[LAK] Ba2FeTaO6 (space group P4/mmm), +4.5% shear strain between [001] and [110]: DOS within ~0.2 eV of EF = 0.089 states/eV per atom, spin polarisation in the vicinity of the Fermi level = -42.61 %, largest atomic spin magnetic moment = 4.099 Bohr magnetons
[DFT-PBEsol] MnMoN2 (space group P63/mmc, no. 194): DOS within ~0.2 eV of EF = 0.441 states/eV per atom, largest atomic spin magnetic moment = 2.033 Bohr magnetons
[DFT-r2SCAN] 14H-SiC (space group P3m1), +1.5% biaxial strain in the (10-10) plane (remark: doubtful): strain energy per atom = 8.042 meV per atom
[DFT (LDA)] zinc-blende ZnS, +1% biaxial (111) strain at constant perpendicular cell length: strain energy per atom = 2.457 meV per atom, mean in-plane stress σ∥ (positive = tensile) = 2.050 GPa
[PET-OMat-S+D3(BJ) (machine-learned potential)] gamma-Si3N4 (space group Fd-3m), -1.2% biaxial strain in the (001) plane: volume = 8.1 Å³ per atom [measured: unstrained Si3N4 (P63/m): volume = 10.39 Å³/atom (150 K, diffraction)]
[rSCAN] TiSiO4 (space group I-4): calculated band gap Eg = 4.53 eV
[r2SCAN+rVV10] TaNbO5 (space group Cmcm): calculated minimum vertical band gap = 1.693 eV
[DFT-r2SCAN] Zr5Sn3 (space group P63/mcm, no. 193): mass density = 7.403 g cm⁻³, average nearest-neighbor distance = 2.915 Å, cell parameter a = 8.517 Å, lattice parameter c = 5.800 Å, avg. 1NN shell distance (Zr site) = 3.006 Å [measured: a = 8.461, c = 5.777 Å (hexagonal Mn5Si3-type, powder XRD Rietveld refinement)]
[DFT-PBEsol] BaCaNb2O6 (space group Amm2, no. 38): volume = 13.1 Å³ per atom
[PET-OMAD-S (machine-learned potential)] KNaAl2Te4 (space group I422), +3% uniaxial strain along [001]: lowest q = 0 optical phonon frequency ν_opt (minus sign if imaginary) = 52.05 cm⁻¹
[DFT-PBE] TiMoNb3Ru5 (space group Pm), +1% uniaxial strain along [100]: DOS within ~0.2 eV of EF = 0.705 states/eV per atom, strain energy per atom = 1.159 meV per atom, uniaxial stress (+ tensile, − compressive) = 2.307 GPa
[PBE+rVV10L] Mo3CrN4 (space group P-3m1, no. 164), under uniaxial strain of -1.6% in the [1-100] direction: DOS within ~0.2 eV of EF = 0.569 states/eV per atom